Simulation summary

[DFT (r2SCAN)] α-AgAlO2, at 3 GPa (remark: without LO-TO splitting): highest Γ-point phonon frequency = 727 cm^-1 [lab value: AgAlO2 (3-layer polytype, R-3m) at ambient pressure: highest zone-centre phonon 711 cm⁻¹ (powder, Raman)]